AgCuAs2Te2 in Pmn2_1, #31 / PET-OMat-S (machine-learned potential) / formation energy -0.01 eV/atom
ScCdInO4 in R3m, #160 / GGA-PBEsol / lattice constant a 3.455 Å / lattice constant c 27.85 Å
3R-tungsten disulphide in R3m, #160, nanosheet, 3 ML / PBE+D3(BJ) (remark: doubtful) / electron affinity 4.04 eV
Ti3CN2 in P-3m1, #164, neutral N vacancy (V_N), 24 atoms per supercell, pure elements as reference / GGA-PBE / formation energy 2.53 eV
TaSi2, (0001) film, about 11 Å thick / GGA-PBE / density of states within about 0.2 eV of the Fermi level 0.734 states/eV per atom
ordered K0.8Na0.2Cl in C2/m, #12, neutral K vacancy (V_K) (site 2 of 2), 30 atoms per supercell, pure elements as reference / PBE+D3(BJ) (remark: doubtful: it includes the strain energy of another functional's geometry) / formation energy 5.44 eV
ZrTiO4 in I-4m2, (100) surface, 5.9 Å film / HSE / calculated band gap 4.19 eV [experimental value: bulk ZrTiO4 (alloy, Pbcn): band gap = 3.65 eV (diffuse reflectance at room temperature)]
1T-tantalum(IV) sulfide in P-3m1, #164, nanosheet, 3 ML / r2SCAN+D3(BJ) / mean distance to the nearest neighbour 2.465 Å / height between the outermost atoms 14.91 Å / mean spacing of the layers 5.936 Å
zinc-blende beryllium telluride / GGA-PBEsol / highest zone-centre vibration of the computed cell 509.6 cm⁻¹
Na2MgSe2 in Ibam, #72, As-on-Se substitution (As_Se), 1-in-12 replacement / TPSS / net spin moment of the cell 1 μB / largest spin moment on one atom 0.322 μB
FeNiAs4 in R-3m / PET-OMat-S (machine-learned potential) / formation energy -0.08 eV/atom
body-centered cubic vanadium metal(110) surface, film thickness 6.3 Å / EAM (force field) / surface energy 2.12 J/m2 [experimental value: V (bcc, Im-3m): mean surface energy = 2.5 J/m²]